DFT results

r2SCAN+rVV10 shifted to the HSE06 gap gives BaAgTeF [P4/nmm, tetragonal] a n_⊥c (λ = 589 nm) of 2.69 and a refractive index at 589 nm for light polarized along c of 2.57.

r2SCAN+rVV10 shifted to the HSE06 gap predicts that C17H8Br2O3 [C2/c] has a RI at 589 nm (29° from the c axis) of 1.61, a real part of the refractive index for E ∥ b at 589 nm of 2.12 and an index of refraction at 13° to the a-axis for a wavelength of 589 nm of 2.52.

r2SCAN shifted to the HSE06 gap predicts that KMgP3O9 [P-6c2] has a n_⊥c (λ = 589 nm) of 1.54 and a refractive index at 589 nm for light polarized along c of 1.57.

r2SCAN+rVV10 shifted to the HSE06 gap gives C13H14N2O5S [P-1] an index of refraction at 43° to the a-axis for a wavelength of 589 nm of 1.67, a RI at 589 nm (47° from the c axis) of 1.87 and a refractive index at 589 nm for light polarized at 41° to b of 2.19.

r2SCAN+U shifted to the HSE06 gap predicts that Ba2MnO3 [C2/c, monoclinic] has an index of refraction at 14° to the a-axis for a wavelength of 589 nm of 2.06, a RI at 589 nm (11° from the c axis) of 2.07 and a real part of the refractive index for E ∥ b at 589 nm of 2.09.

r2SCAN+U+rVV10 shifted to the HSE06 gap gives CaMnCl4 [P2/m] an index of refraction along a at a wavelength of 589 nm of 1.74, a refractive index at 589 nm for light polarized along c of 1.78 and a real part of the refractive index for E ∥ b at 589 nm of 1.78.

r2SCAN shifted to the HSE06 gap gives Zn2SiO4 [I-42m] a n_⊥c (λ = 589 nm) of 1.71 and a refractive index at 589 nm for light polarized along c of 1.69. Measurements on Zn2SiO4 (R-3) find a refractive index of 1.719 (powder, at 589 nm, along c, grain immersion in white light). Measurements on Zn2SiO4 (willemite, R-3) find a refractive index of 1.695 (at 589 nm, in the basal plane).

r2SCAN+rVV10 shifted to the HSE06 gap predicts that BeSc6Br10 [P-1, triclinic] has a refractive index at 589 nm for light polarized at 48° to b of 1.64, a RI at 589 nm (40° from the c axis) of 1.61 and an index of refraction at 31° to the a-axis for a wavelength of 589 nm of 1.88.

r2SCAN+rVV10 shifted to the HSE06 gap predicts that Tl3HoSb2Se6 [C2/m, monoclinic] has an index of refraction at 34° to the a-axis for a wavelength of 589 nm of 4.94, a RI at 589 nm (17° from the c axis) of 4.97 and a real part of the refractive index for E ∥ b at 589 nm of 5.04.

r2SCAN+rVV10 shifted to the HSE06 gap gives C10H9N3O2S [P-1] a refractive index at 589 nm for light polarized at 32° to b of 1.77, a RI at 589 nm (29° from the c axis) of 1.83 and an index of refraction at 9° to the a-axis for a wavelength of 589 nm of 1.92.

r2SCAN shifted to the HSE06 gap gives Sr3DyRhO6 [R-3c] a n_⊥c (λ = 589 nm) of 2.04 and a refractive index at 589 nm for light polarized along c of 2.17.

r2SCAN shifted to the HSE06 gap predicts that RbTl2MgF5 [Immm, orthorhombic] has an index of refraction along a at a wavelength of 589 nm of 1.83, a real part of the refractive index for E ∥ b at 589 nm of 1.80 and a refractive index at 589 nm for light polarized along c of 1.74.